Compound	Space group	System	Functional	Remark	Result	observed
Ga₃AlPAs₃	#25	-	r2SCAN	-	lowest optical phonon at the zone centre (negative if imaginary) 77.28 cm⁻¹; mean lattice thermal conductivity at 300 K 31.42 W/(m K); mean lattice thermal conductivity at 300 K with a single isotope of each element 32.03 W/(m K)	-
La4Ti3O12	R-3	+2.25% biaxial strain in the (0001) plane, other dimensions held	r2SCAN	-	energy relative to the unstrained cell 15.73 meV/atom; mean in-plane stress, positive in tension 8.642 GPa	-
Mn₃Si	#221	-	PBEsol	-	volume 11.1 Å³ per atom	Mn3Si (Fm-3m): volume 11.71 Å³/atom (diffraction)
GeS₂	#122	under uniaxial strain of +2.4% in the [110] direction, other dimensions fixed	PBEsol	without LO-TO splitting	highest zone-center phonon frequency 393 cm⁻¹	-
CdHg₃Te₄	#160	P = 1 GPa	r2SCAN	without LO-TO splitting	highest zone-center phonon frequency 151 cm⁻¹	-
Hf₄GaGeC₂	#187	-	HSE06	doubtful: it includes the strain energy of another functional's geometry	formation energy -0.88 eV per atom	-
hexagonal close-packed Al	-	-	HISS	-	volume 16.2 Å³ per atom	Al (Fm-3m): volume 16.60 Å³/atom (diffraction)
RuPt	#221	-	PBEsol	without LO-TO splitting	highest zone-center phonon frequency 172 cm⁻¹	-
delafossite YCuO₂	#166	(112̄0) in-plane biaxial strain of -2%	vdW-DF3-opt1	-	energy relative to the unstrained cell 10.85 meV/atom; mean in-plane stress, positive in tension -5.420 GPa	-
PbCdSn₂Se₄	#47	-	PBEsol	-	formation energy -0.47 eV per atom	-
TaW2Mo2	I4/mmm	-	PBEsol+SOC	doubtful: it includes the strain energy of another functional's geometry	formation energy -0.06 eV per atom	-
YScGe₂O₇	#5	-	HSE06	-	calculated band gap 5.95 eV	-
TiSn	P63/mmc	-	AM05	-	density of states within about 0.2 eV of the Fermi level 0.856 states/eV per atom; mean Fermi velocity 2.455 10⁵ m/s	-
TaPt₂Ag	#123	lattice parameters set to HfPt₂Ag values	mBEEF	-	density of states within about 0.2 eV of the Fermi level 0.623 states/eV per atom; mean Fermi velocity 4.254 10⁵ m/s	-
PbTa₂O₆	#12	-	PBEsol	without LO-TO splitting	highest zone-center phonon frequency 820 cm⁻¹	-
AlN	P63/mmc	-	r2SCAN	-	volume 8.4 Å³ per atom	AlN (P63mc): volume 10.43 Å³/atom (diffraction)
MnAu₅	#189	[0001], [11̄00] shear strain component = +6.75%	HSE06	-	net magnetic moment 0.79 μB per atom	-
Pb₃SnSe₃Te	#160	-	LDA	-	volume 27.9 Å³ per atom	-
Zr2Ir2BiSb	P-4m2	-	LDA	-	elastic constant C13 119.0 GPa; elastic constant C33 253.7 GPa; elastic constant C44 70.57 GPa; Poisson's ratio (Hill average) 0.314; longitudinal speed of sound in a polycrystal 4.663 km/s; transverse speed of sound in a polycrystal 2.427 km/s	-
CuAl₂Se₃Cl	#8	-	r2SCAN	-	density 3.845 g/cm³; mean distance to the nearest neighbour 2.320 Å; lattice constant a 12.77 Å; lattice constant b 3.862 Å; lattice constant c 6.897 Å; β of the conventional cell 98.15 °	-
CaPdF6	Fm-3m	+1% biaxial strain in the (111) plane	LDA	-	volume 16.9 Å³ per atom	unstrained CaPdF6 (R-3): volume 14.18 Å³/atom (diffraction)
RbBrF₂	#194	-	r²SCAN+D3(BJ)	-	static dielectric constant 5.0	-
Sr2Zn2O2SeTe	P3m1	on the lattice of Ba2Zn2O2SeTe	Hartree-Fock	-	calculated band gap 7.50 eV	-
BeMg3O4	I-42m	-	HISS	-	calculated band gap 6.78 eV	-
InHf₄N₄	#87	-	HSE06	-	density of states within about 0.2 eV of the Fermi level 0.303 states/eV per atom	-
Cs₃KS₂	#115	-	HSE06	-	calculated smallest direct gap 2.890 eV	-
Na2Te	Fm-3m	-	PBEsol	-	mean lattice thermal conductivity at 300 K 3.404 W/(m K); mean lattice thermal conductivity at 300 K with a single isotope of each element 3.435 W/(m K)	-
Ga₂Al₅P₄Sb₃	#160	-	SevenNet-l3i5 (machine-learned potential)	-	shear modulus (Hill average) 29.82 GPa; Young's modulus (Hill average) 77.13 GPa; elastic constant C11 104.5 GPa; elastic constant C12 40.36 GPa; elastic constant C13 39.14 GPa; elastic constant C33 113.2 GPa	-
gamma-H₂CdO₂	-	+3% biaxial strain in (001), no Poisson relaxation	r2SCAN	-	mean distance to the nearest neighbour 1.235 Å; shortest distance from Cd to its first shell of neighbours 2.287 Å; longest distance from Cd to its first shell of neighbours 2.469 Å	-
LiBaP	P-6m2	-	r2SCAN	-	formation energy -1.06 eV per atom	-
Ba2ZnH6	P-3m1	+1.2% biaxial strain in the (0001) plane	r²SCAN+D4	-	lowest optical phonon at the zone centre (negative if imaginary) 98.72 cm⁻¹; mean electronic relative permittivity 5.255; long-wavelength refractive index (mean over directions) 2.292; birefringence (extraordinary less ordinary index) -0.081	-
BaCa	Pm-3m	-	PBEsol	without LO-TO splitting	highest zone-center phonon frequency 128 cm⁻¹	-